Task: estimate the ωB97X-D3(BJ) result for the reactant complex of the gas-phase abstraction Ir(MeCp)(chd) + H → Ir(cyclo[C(CH2)CHCHCHCH])(chd) + H2 (doublet; chd: 1,3-cyclohexadiene).
Answer: ΔS(298 K, 1 bar) relative to separated reactants -52.9 J/(mol K), Hirshfeld fragment charge (first reactant) -0.01 e and net spin population on the first reactant fragment 0.01

Task: estimate the unimolecular rate theory on CCSD(T)//PBE0-D3(BJ) result for gaseous CH3CH2CCH (partial pressure 10 Pa in 100 Pa of N2) (remark: the same calculation in ωB97M-V missed its lab check on main-group rates; faster routes may be missing).
Answer: log10 of an upper bound on the total one-step unimolecular decomposition rate in s⁻¹ at 100 °C -27.4, log10 of an upper bound on the total one-step unimolecular decomposition rate in s⁻¹ at 200 °C -17.7, log10 of an upper bound on the total one-step unimolecular decomposition rate in s⁻¹ at 300 °C -11.4, log10 of an upper bound on the total one-step unimolecular decomposition rate in s⁻¹ at 400 °C -7.1 and lower-limit temperature for total one-step unimolecular decomposition at 0.01 s⁻¹ 585 °C

Task: estimate the r2SCAN on r2SCAN+rVV10 geometries result for a surface Ga atom (bonded to 4 O, and to N of the adsorbate; 0.7 Å below the adsorbate-free surface's top heavy atom) beside reacted ZrCp(NMe2)3 (turned into C11H24N3Zr (with H from the slab, on Ga and O)) on amorphous InGaZnO4 with a surface OH density of 6.9 nm⁻² (surface coverage 0.86 nm⁻²) (remark: one small patch, and a learned potential made the glass; the surface is metastable, as it has a lower form; other products may be lower).
Answer: ground-state Bader charge of Ga 1.89 e and final-state Bader charge of Ga, including the core-hole charge 2.26 e

Task: estimate the ωB97M-V//r2SCAN+rVV10 with a CCSD(T) cluster correction result for the etch step (*Si)GeHF2 → *SiH + GeF2(g) (GeF2 leaving) on (111) surface of silicon with one H atop every top-layer Si atom (1.15 nm² slab cell) (remark: r2SCAN+rVV10 missed its lab check on barriers).
Answer: energy barrier 2.01 eV and reverse barrier from the adsorbed products 1.60 eV

Q: What does transition-state theory on r2SCAN+rVV10 give for the reaction [I]* + Ru(EtCp)2 → EtCp* + [I]Ru(EtCp) (Ru(EtCp)2 = bis(ethylcyclopentadienyl)ruthenium) at a full inhibitor layer of iodoethane (bound by EtI → C2H4* + I* + ½ H2; 2.5 per nm²) on bare (0001) face of ruthenium (surface cell area 1.57 nm², p = 10 Pa) (remark: not checked against measurements; from a constrained structure, not a true saddle; with estimated vibrations)?
A: The lg(A/s⁻¹) for the forward reaction of the adsorbed reactant, T = 250 °C is 12.8 and the common logarithm of the forward reaction rate coefficient (per second, from the adsorbed state) at 250 °C is -15.1.

Q: What does r2SCAN give for an O vacancy with added 2 H near the interface of nitrided SiO2 on the polar faces of 4H-SiC (0.9 Å into the amorphous SiO2 from interface 1, the Si face, (0001), of 4H-SiC against nitrided SiO2) (remark: one site in one model; one charge is only metastable; the passivant doesn't stay bonded at the defect; the same calculation in HSE06 missed its lab check)?
A: The +4/+3 CTL referenced to the 4H-SiC VBM is -0.62 eV, the +4/+2 CTL referenced to the 4H-SiC VBM is -1.85 eV and the +3/+2 CTL referenced to the 4H-SiC VBM is -3.08 eV.

Q: What does rev-vdW-DF2 give for the band of the rock of CH3 bonded to N (the lower in wavenumber of 2 such; 4 modes per cell) at the reacting site after the step O-H* + Hf(NEtMe)4 → O-Hf(NEtMe)3* + HNEtMe on Q³ α-cristobalite SiO2(101) surface (4.9 SiOH nm⁻²) (1.6 nm² per periodic cell) (remark: not checked against measurements; the product may have lower forms)?
A: The IR band intensity per simulation cell (electric field along the surface normal) is 22 km/mol.

Task: estimate the HSE06 result for a Sn dopant on a La site (Sn_La) in A-La2O3 (ground-state structure at each charge state q) (remark: not checked against measurements).
Answer: change in defect formation energy at -1.5% volumetric strain under hydrostatic deformation, charge state -1, Fermi level at the VBM 20 meV, change in defect formation energy at +1.5% volumetric strain under hydrostatic deformation, charge state -1, Fermi level at the VBM -33 meV, formation energy at -2% (001) biaxial strain relative to the unstrained crystal, charge state -1, Fermi level at the valence band maximum 1 meV, formation energy at +2% (001) biaxial strain relative to the unstrained crystal, charge state -1, Fermi level at the valence band maximum -176 meV, strain-induced shift in formation energy for the lowest-energy defect orientation, uniaxial stress along [100], -1% strain, q = -1, E_F = E_VBM -32 meV and strain-induced shift in formation energy for the lowest-energy defect orientation, uniaxial stress along [100], +1% strain, q = -1, E_F = E_VBM -21 meV

Q: What does HSE06 on r2SCAN geometries give for a Zn atom (bonded to 4 O; 3.16 Å from the defect) at interstitial H (charge +1; as a hydroxyl; nearest metals Zn at 2.3 Å, Ga at 2.4 Å, Ga at 2.7 Å, Zn at 2.8 Å and Zn at 3.2 Å) in amorphous multicomponent oxide with In, Ga and Zn cations in a mole ratio of 1:1:4 (remark: such values missed their lab check; a learned potential made the glass; includes a lasting rearrangement of the glass)?
A: The ⁶⁷Zn quadrupolar coupling constant C_Q is 23.2 MHz.

Task: estimate the r2SCAN+rVV10 in VASP result for F2 adsorbate on a fluorinated m-HfO2(-111) slab, 18.3 F atoms/nm² (intact molecule, surface coverage 0.76 nm^-2) (remark: not checked against measurements; the surface is metastable, as it has a lower form; at best metastable, as a reacted form is lower in r2SCAN+rVV10).
Answer: adsorption energy E_ads (negative = exothermic) -0.23 eV

Task: estimate the r2SCAN result for tetragonal Cu4Zr3Si6 (I4/mmm, No. 139).
Answer: unit cell dimension a 3.712 Å and unit-cell parameter c 28.210 Å
Experiment gives Cu4Zr3Si6 (I4/mmm) a = 3.738, c = 28.223 Å (diffraction).

Task: estimate the r2SCAN result for cubic Rh (Fm-3m, No. 225) (compressed along the [111] axis, cell otherwise free to relax) (remark: not checked against measurements; run without spin, though a magnetic state lies lower at the highest stress; in r2SCAN an instability sets in before the peak).
Answer: ideal compressive strength σ_c (first local maximum in true stress) 76.1 GPa, engineering compressive strain at the ideal compressive strength 15 % and σ_ideal/E 0.158

Task: estimate the r2SCAN result for Si diffusing interstitially in sapphire (Al2O3) (path: the lowest for long-range travel, charge +4) (remark: depends on the cell's size; a rival form or path lies close; not checked against measurements).
Answer: energy barrier to migration with the cell volume changed hydrostatically by -1.5% 2.950 eV, energy barrier to migration with the cell volume changed hydrostatically by +1.5% 2.666 eV, hopping barrier for (001) biaxial strain of +2% 2.640 eV, minimum hopping barrier among orientations at ε = -1% under uniaxial stress σ ∥ [100] 2.797 eV and minimum hopping barrier among orientations at ε = +1% under uniaxial stress σ ∥ [100] 2.737 eV

Task: estimate the LDA result for antiparallel 2L HfSe2 at the AbC AcB → AbC BaC sliding midpoint (site order bottom to top, uppercase = anion, symmetric double-gate doping, T_el = 300 K, fixed ions) (remark: not checked against measurements).
Answer: electronic free energy relative to AbC AcB stacking with 3×10¹³ holes per cm² 12.09 meV per unit cell, electronic free energy relative to AbC AcB stacking with 1×10¹³ holes per cm² 12.29 meV per unit cell, electronic free energy relative to AbC AcB stacking with 0.3×10¹³ holes per cm² 12.28 meV per unit cell, electronic free energy relative to AbC AcB stacking with no carriers 12.29 meV per unit cell, electronic free energy relative to AbC AcB stacking with 0.3×10¹³ electrons per cm² 12.35 meV per unit cell and electronic free energy relative to AbC AcB stacking with 1×10¹³ electrons per cm² 12.39 meV per unit cell

Q: What does ωB97X-D3(BJ) give for the reactant-complex minimum on the gas-phase potential energy surface for the addition WO2Cl2 + NH3 → WO(NH2)(OH)Cl2 (spin-zero state)?
A: The ΔS(298 K, 1 bar) relative to separated reactants is -144.5 J/(mol K) and the Hirshfeld fragment charge (first reactant) is -0.32 e.

Task: estimate the transition-state theory on rev-vdW-DF2//r2SCAN+rVV10 result for MoCl5 adsorbed on a full inhibitor layer of CF3COOH (bound by CF3COOH + NH2* → C2O2F3* + NH3; 3.4 per nm²) on non-crystalline Si3N4 with 4.3 surface NH2 and 4.3 surface NH per square nanometer (surface cell area 1.16 nm², p = 10 Pa) (remark: not checked against measurements; one patch of a glass that a learned potential made; the slab has a lower form; with estimated vibrations).
Answer: log10(equilibrium coverage) of the molecularly adsorbed species at 400 °C, as a fraction of sites and with reactions neglected -9.8

Task: estimate the ωB97M-V//ωB97X-D3(BJ) result for the gas-phase dissociative ionization e⁻ + ZnCpMe → ZnCp⁺ + CH3 + 2 e⁻ (remark: not checked against measurements).
Answer: thermochemical threshold at 0 K 10.56 eV

Task: estimate the PBE0-D3(BJ)//ωB97X-D3(BJ) result for the gas-phase ion-pair formation e⁻ + Hf(MeCp)(NMe2)2 → Hf(MeCp)(NMe2)⁺ (rearranged) + NMe2⁻ + e⁻ (remark: not checked against measurements).
Answer: thermochemical threshold at 0 K 8.75 eV

Task: estimate the r2SCAN result for an In atom (bonded to 6 O; 2.73 Å from the defect) at interstitial H (charge -1; as H on metal; nearest metals In at 1.8 Å, In at 2.7 Å, In at 2.7 Å, In at 3.1 Å and In at 3.1 Å) in amorphous In-Ga-Zn oxide (In:Ga:Zn = 10:1:1) (remark: not checked against measurements; a learned potential made the glass; usually not the lowest form at this charge; without the cell's charged background, about 0.2 eV higher per unit of positive charge; with the core hole its sign may differ).
Answer: ΔE_B(In 1s, initial state) with respect to the pristine-film In average -0.08 eV and ΔE_B(In 1s, initial state) with respect to the same site in the defect-free cell 0.09 eV

Q: What does r2SCAN give for a Ga atom (bonded to 4 O; 3.53 Å from the defect) at an O vacancy holding one H (charge -1; as H on metal; the missing O was bonded to 1 In and 2 Ga; nearest metals Ga at 1.9 Å, Ga at 2.1 Å, In at 2.2 Å, In at 3.5 Å and Ga at 3.7 Å) in amorphous In-Ga-O with In:Ga = 1:1 (remark: not checked against measurements; a learned potential made the glass; metals trap two of the electrons, and in HSE06 such forms are almost never as stable as charge +1; without the cell's charged background, about 0.2 eV higher per unit of positive charge; with the core hole its sign may differ)?
A: The ΔE_B(Ga 1s, initial state) with respect to the pristine-film Ga average is -0.03 eV and the ΔE_B(Ga 1s, initial state) with respect to the same site in the defect-free cell is -0.09 eV.

Task: estimate the PBE0-D3(BJ)//ωB97X-D3(BJ) result for F atom elimination from CF2I2 upon gas-phase electron capture to leave the CFI2⁻ anion (remark: not checked against measurements).
Answer: thermochemical threshold at 0 K 2.22 eV

Q: What does a mean-field microkinetic model on RPBE//rev-vdW-DF2 (worse than guessing on published processes) give for thermal ALD of Al3Sc on Al/Sc-terminated Al3Sc(111) from Sc(Me-amd)3, then Al(N(CH3)2)3, then H2 (doses: 10 Pa for 2 s then 100 Pa for 10 s then 100 Pa for 10 s, with 5 s purges, Me-amd: N,N'-dimethylacetamidinate) (remark: this model missed its lab check; the precursor already loosens a ligand as it lands; the model has no sink for the precursor's carbon, so any that stays limits growth; saturation is unsure, as dense layers rebuild the surface; no growth of Al3Sc; that may be false, as this functional puts deposition too far uphill; not yet steady)?
A: The net GPC (Al, 300 °C) is 0.00 atoms/nm², the net GPC (Sc, 300 °C) is 0.00 atoms/nm², the net GPC (Al, 400 °C) is 0.00 atoms/nm² and the net GPC (Sc, 400 °C) is 0.00 atoms/nm².

Task: estimate the transition-state theory on rev-vdW-DF2//r2SCAN+rVV10 result for the reaction MoF6 → MoF5* + F* at a full inhibitor layer of 3-hexyne (bound by hexyne → C6H9* + ½ H2; 2.8 per nm²), less one molecule per cell, on bare TiN(100) (1.78 nm² cell, gas at 10 Pa) (remark: not checked against measurements; an unconfirmed saddle; its electronic state is in doubt; with estimated vibrations).
Answer: log10(r_net / s⁻¹) per site at 250 °C, competing reactions neglected 4.2, log10(r_net / s⁻¹) per site at 400 °C, competing reactions neglected 4.1 and log10(r_net / s⁻¹) per site at 550 °C, competing reactions neglected 4.1

Task: estimate the HSE06 result for an O vacancy with 2 N in place of 2 O beside it near the interface of amorphous Al2O3 on bixbyite In2O3(001) (0.1 Å from interface 1 on the amorphous Al2O3 side) (remark: one site in one model; includes a wider rearrangement of the stack; this method missed its lab check).
Answer: ε(+3/+2) above E_V of bixbyite In2O3 1.04 eV and ε(+2/0) above E_V of bixbyite In2O3 1.72 eV